compound; symmetry; expt.; method; remark; highest optical phonon frequency at Γ [cm-1]
Nb2SSeTe2; P3m1; -; rev-vdW-DF2; without LO-TO splitting; 319
CdMgRh8Si2Zn4; I4/mmm; -; SevenNet-l3i5 (machine-learned potential); without LO-TO splitting; 303
Sc5Tl3; P4/mmm; -; MACE-MPA-0 (machine-learned potential); "doubtful: it relaxed to a cell whose proportions differ from the given one's by over 8%; without LO-TO splitting"; 187
ScTiHfN; P-3m1; -; HSE06; without LO-TO splitting; 504
intermetallic OsNi6Cu; P4/mmm; -; MACE-MPA-0 (machine-learned potential); without LO-TO splitting; 241
CdCo2GaIr2Ti2; P-4m2; -; PBEsol; without LO-TO splitting; 299
Pt2Ru2GeSi3; Pm; -; MACE-MPA-0 (machine-learned potential); without LO-TO splitting; 365
intermetallic RuPtRhAl; F-43m; -; MACE-MPA-0 (machine-learned potential); without LO-TO splitting; 229
CsKNaAs; P-3m1; -; PBEsol; without LO-TO splitting; 161
CBrN; I4mm; CBrN (Pmmn): highest zone-centre phonon = 2190 cm⁻¹ (polycrystal, 78 K, Raman); rVV10; without LO-TO splitting; 2160
intermetallic FeNi6Cu; P4/mmm; -; r²SCAN; without LO-TO splitting; 296
rhenium tungsten oxide (ReW3O12); Im-3m; -; PBEsol+U; without LO-TO splitting; 1005